Simulation summary

- cubic Laves phase LaAl2 in Fd-3m: revPBE B$_0$ 64 GPa [experiment: bulk modulus 69 GPa]
- sulvanite Cu3NbSe4 in P-43m: revPBE+D3 enthalpy of formation -0.33 eV atom⁻¹
- Ba$_6$Al$_4$(B$_6$O$_{13}$)(B$_6$O$_{14}$)(BO$_3$)$_2$ in P$\bar{1}$: r2SCANh length of lattice vector a 7.012 angstrom, b-axis lattice constant 13.905 angstrom, unit cell dimension c 14.727 angstrom, unit-cell parameter α 86.65 degrees, β 89.00 degrees, γ 83.51 degrees
- zinc-blende ZnTe: rev-vdW-DF2 B$_0$ 46 GPa [experiment: bulk modulus 51 GPa]
- SiI$_4$ in Pa$\bar{3}$: r2SCAN+rVV10 calculated minimum direct energy gap 3.05 eV
- cubic Laves phase YFe$_2$: HSE06 magnetic moment 1.34 μ_B/atom [experiment: saturation moment per atom 0.967 μB (cubic, magnetization)]
- CaTa4O11 in P6322, on the r2SCAN structure: r2SCAN with independent particles and HSE06's gap, at 589 nm refractive index 2.13, birefringence Δn 0.0681
- rock-salt TmTe in Fm-3m, 4f electrons in the valence: r2SCAN+U magnetic moment 0.50 μ_B/atom
- NaBaP3O9 in P212121, on the r2SCAN structure: r2SCANh calculated band gap 7.23 eV
- WB4 in P63/mmc: r2SCAN+D4 atomic volume 8.2 A^3/atom
- alpha-GeSe, after r2SCAN+rVV10 structural relaxation: r2SCAN+rVV10 with independent particles and G0W0's gap electronic contribution to the dielectric constant 11.9
- Mn$_4$Nb$_2$O$_9$ in P$\bar{3}$c1: revPBE+D3 (remark: D3 may have made this false) enthalpy of formation -2.03 eV atom⁻¹
- RhAs$_3$ in Im$\bar{3}$: r2SCAN length of lattice vector a 8.499 angstrom [experiment: a = 8.443 Å]
- Nd$_3$Ga$_3$Ge$_2$O$_{10}$S$_3$ in P$\bar{6}$2c: optB86b-vdW (remark: 4f levels left out) calculated band gap 3.06 eV
- sillenite-type Bi$_{12}$SiO$_{20}$: r2SCAN0 elastic stiffness c33 137 GPa, elastic stiffness c44 19.6 GPa, elastic stiffness c66 19.6 GPa [experiment: C44 24.7 GPa (cubic, single crystal, 298 K)]
- delafossite AgInO$_2$, structure relaxed at the r²SCAN level: LC-ωPBE calculated minimum direct energy gap 7.97 eV [experiment: smallest direct gap 3.0 eV (3-layer polytype, powder, diffuse reflectance)]
- monoclinic Bi$_3$FeMo$_2$O$_{12}$: r2SCAN atomic volume 13.8 A^3/atom
- L12 ZrRh$_3$: OFR2 B$_0$ 235 GPa
- Na3Li(SO4)2·6H2O in R3c: B3LYP elastic stiffness c33 53.1 GPa, elastic stiffness c44 13.4 GPa, elastic stiffness c66 15.4 GPa
- AlSb in F-43m: revPBE atomic volume 30.7 A^3/atom [experiment: volume 28.86 Å³/atom (diffraction)]
- orthorhombic Sb$_2$S$_3$: LDA (remark: of the electrons alone, at long wavelengths) refractive index 4.07, birefringence Δn 0.863 [experiment: refractive index 3.308 (at 1550 nm, crystalline state, ellipsometry), size of the birefringence 0.37 (stibnite, single crystal, at 431 nm, difference of two measured principal indices)]
- FePS3 in C2/m: HSE06+D3 (remark: D3 may have made this false) atomic volume 18.7 A^3/atom [experiment: volume 19.73 Å³/atom (diffraction)]
- GdPdBi in F$\bar{4}$3m: rev-vdW-DF2 site-resolved spin magnetic moment of Gd 6.95 Bohr magnetons
- Ca$_2$CuO$_3$ in Immm: rVV10 longitudinal elastic wave velocity 6.92 km s⁻¹, shear wave velocity 3.88 km s⁻¹, Θ$_D$ 538 K [experiment: Debye temperature 521 K (single crystal, calorimetric, heat capacity)]
- Mo$_2$BC in Cmcm: B3LYP B$_0$ 321 GPa
- rock-salt ZrC in Fm-3m: MS2 length of lattice vector a 4.697 angstrom [experiment: a = 4.67 Å (face-centred cubic)]
- Cr2O3 in R-3c: r2SCANh enthalpy of formation -2.52 eV atom⁻¹ [experiment: formation enthalpy -1130 kJ/mol (298 K)]
- matlockite-type SrClF in P4/nmm: r2SCAN+D3 length of lattice vector a 4.104 angstrom, unit cell dimension c 6.944 angstrom [experiment: a = 4.129 Å (PbFCl type)]
- pyrochlore La2Hf2O7 in Fd-3m: HSE06+D3 length of lattice vector a 10.685 angstrom [experiment: a = 10.78 Å (pyrochlore)]
- BaSn$_2$S$_5$ in Pccn: PBE0 calculated minimum direct energy gap 3.38 eV
- m-LaVO$_4$: r2SCAN+D3 atomic volume 13.8 A^3/atom [experiment: volume 13.90 Å³/atom (293 K, diffraction)]
- rock-salt RbBr in Fm-3m: PET-OMATPES (a learned potential that was trained on r2SCAN), at its own relaxed structure and not DFT's atomic volume 41.5 A^3/atom [experiment: volume 40.65 Å³/atom (diffraction)]